Compound	Space group	System	experimental value	Theory	Remark	Result
fcc Rn	-	initial structure: R$\bar{3}$m	-	r2SCAN+D3(BJ)	-	energy relative to fcc 0.00 meV atom⁻¹; ν$_H$ 0.250
Li$_2$HgGeS$_2$Se$_2$	Fmm2	-	-	revTPSS	-	ΔE$_f$ -0.7 eV/atom
PoCl$_2$	P4/mmm	initial structure: P4/mmm	-	MS1	-	ΔE$_f$ -0.2 eV/atom
AgAlGeO$_4$	I$\bar{4}$	under biaxial strain of +2.4% in the (001) plane	-	DFT-PBEsol	-	cell volume per atom 14 Å3/atom
Sc$_2$SeTe$_2$	R$\bar{3}$m	-	-	rVV10	-	arithmetic mean of the Voigt and Reuss shear moduli 20.86 GPa; Young's modulus (Voigt–Reuss–Hill average) 51.87 GPa; second-order elastic constant C$_{11}$ 80.19 GPa; second-order elastic constant C$_{12}$ 20.94 GPa; second-order elastic constant C$_{13}$ 15.05 GPa
cesium cadmium telluride (Cs$_2$CdTe$_2$)	Ibam	-	-	SevenNet-0+D3(BJ) (machine-learned potential)	-	lowest zone-centre optic mode frequency (negative when imaginary) 34.80 cm-1
Sc$_4$Sb$_3$Se	Cmmm	-	-	vdW-DF3-opt2	-	ΔE$_f$ -1.2 eV/atom
cesium lutetium fluoride (Cs$_3$LuF$_6$)	Fm$\bar{3}$m	-	-	DFT-PBEsol	-	lowest zone-centre optic mode frequency (negative when imaginary) -85.27 cm-1; direction-averaged optical dielectric constant 2.259; isotropically averaged refractive index n(λ → ∞) 1.503; birefringence (n$_e$ − n$_o$) 0.000
In$_5$Al$_2$N$_3$As$_4$	R3m	-	-	PET-OMAD-S (machine-learned potential)	-	arithmetic mean of the Voigt and Reuss shear moduli 31.09 GPa; Young's modulus (Voigt–Reuss–Hill average) 82.26 GPa; second-order elastic constant C$_{11}$ 121.0 GPa; second-order elastic constant C$_{12}$ 56.09 GPa; second-order elastic constant C$_{13}$ 47.57 GPa; second-order elastic constant C$_{33}$ 154.8 GPa
Sc-Cd-Cu-Zn compound Sc$_4$CdCu$_2$Zn	R$\bar{3}$m	-	-	DFT-PBEsol	-	density of states N(E) averaged over approximately E$_F$ ± 0.2 eV 0.883 states/eV per atom
Ti-Mn-Ga compound TiMn$_2$Ga	P4/mmm	-	-	MACE-MPA-0 (machine-learned potential)	without LO-TO splitting	ω$_{max}$(Γ) 245 cm-1
KCN (potassium cyanide)	Cc	at 1.5 GPa	KCN (cubic, Fm-3m) at ambient pressure: refractive index = 1.41 (at 589 nm)	DD-PBE0	-	E$_{onset}$ (α = 10 μm⁻¹) 10.38 eV; reflectance (589 nm) 3.304 %; optical constant n at 589 nm 1.444; absorption index k at 589 nm 0.000; optical constant n at 193 nm 1.518; absorption index k at 193 nm 0.000
Cr-Ni compound Cr$_3$Ni	Pm$\bar{3}$n	+1% biaxial strain in (001), no Poisson relaxation	-	DFT-r2SCAN	-	mean NN distance 2.298 Å; distance from nickel to the closest atom in its first coordination shell 2.493 Å; maximum first-shell Ni–neighbour separation r$_{max}$ 2.509 Å
Co-In compound CoIn$_3$	P4$_2$/mnm	under biaxial strain of +0.8% in the (100) plane	unstrained CoIn3 (P42/mnm): a = 6.834, c = 7.092 Å (diffraction)	DFT-r2SCAN	-	c 7.135 Å; density 8.072 g/cc; mean NN distance 2.600 Å; distance from indium to the closest atom in its first coordination shell 2.579 Å; maximum first-shell In–neighbour separation r$_{max}$ 2.731 Å; out-of-plane strain normal to (100) -0.543 %
Bi2TeO6	Aea2	+0.75% biaxial strain in the (001) plane	-	DFT-r2SCAN	-	cell volume per atom 14 Å3/atom
Pt2S2SeTe	P21/m	at 2 GPa	-	HSE06+D3(BJ)	-	theoretical energy band gap 0.0 eV
SiS$_2$ (silicon disulfide)	I4/mcm	-	-	M05	-	theoretical energy band gap 4.6 eV
potassium gallium telluride (KGaTe$_2$)	Cccm	-	-	DFT (LDA)	doubtful	directionally averaged hole effective mass (harmonic mean) 0.911 m_0
tin titanium bromide (SnTiBr$_6$)	Fm$\bar{3}$m	-	-	DFT-HSE06	doubtful: it includes the strain energy of another functional's geometry	ΔE$_f$ -1.0 eV/atom
Ti-Zn-Bi compound TiZnBi	I4/mmm	-	-	PET-MAD-S 1.6 (machine-learned potential)	-	arithmetic mean of the Voigt and Reuss shear moduli 44.29 GPa; Young's modulus (Voigt–Reuss–Hill average) 111.4 GPa; second-order elastic constant C$_{11}$ 123.5 GPa; second-order elastic constant C$_{12}$ 57.27 GPa; second-order elastic constant C$_{13}$ 44.47 GPa; second-order elastic constant C$_{33}$ 151.6 GPa
In$_3$B$_2$As$_5$	Imm2	-	-	DFT-r2SCAN	-	lattice parameter a 3.870 Å; unit-cell parameter b 19.40 Å; c 5.774 Å; density 5.675 g/cc; mean NN distance 2.273 Å; distance from arsenic to the closest atom in its first coordination shell 2.085 Å
GeSiO$_4$	I4$_1$md	under biaxial strain of +1.5% in the (001) plane	-	DFT-HSE06	-	theoretical energy band gap 5.1 eV
Cs$_2$ReF$_6$ (cesium hexafluororhenate(IV))	P$\bar{3}$m1	under biaxial strain of -0.75% in the (0001) plane	-	DFT-HSE06	-	theoretical energy band gap 4.2 eV
Ta-V-Co compound TaVCo$_2$	P2$_1$/m	-	-	MACE-MPA-0 (machine-learned potential)	-	ΔE$_f$ -0.2 eV/atom
CaZrO$_3$ (calcium zirconate)	Cmcm	-	-	DFT-r2SCAN	-	directionally averaged hole effective mass (harmonic mean) 1.045 m_0
Pt-Co-Ni compound PtCo$_4$Ni$_3$	P3m1	-	-	DFT-PBEsol	without LO-TO splitting	ω$_{max}$(Γ) 299 cm-1
Hf$_2$STe$_3$	C2/m	-	-	r2SCAN+D3(BJ)	-	lattice parameter a 17.54 Å; unit-cell parameter b 3.882 Å; c 13.38 Å; density 7.081 g/cc; mean NN distance 2.692 Å; interaxial angle β in the conventional cell 127.4 degrees
C$_{10}$H$_9$N$_3$	P$\bar{1}$	at 1 GPa	C10H9N3 (P-1) at ambient pressure: volume = 10.40 Å³/atom (200 K, diffraction)	rVV10	-	cell volume per atom 9 Å3/atom
Zr-Fe-Ga compound ZrFeGa$_5$	P4/mmm	-	-	DFT-PBEsol	-	cell volume per atom 16 Å3/atom
Rb2MgBr2Cl2	I4/mmm	-	-	DFT-r2SCAN	-	cell volume per atom 31 Å3/atom
RuO4	C2/c	at 3 GPa	-	HSE06+D3	-	theoretical minimum direct band gap 3.733 eV
LiYbSi	P-6m2	-	-	MACE-MPA-0 (machine-learned potential)	-	arithmetic mean of the Voigt and Reuss shear moduli 24.69 GPa; Young's modulus (Voigt–Reuss–Hill average) 59.36 GPa; second-order elastic constant C$_{11}$ 75.41 GPa; second-order elastic constant C$_{12}$ 26.60 GPa; second-order elastic constant C$_{13}$ 7.37 GPa; second-order elastic constant C$_{33}$ 68.49 GPa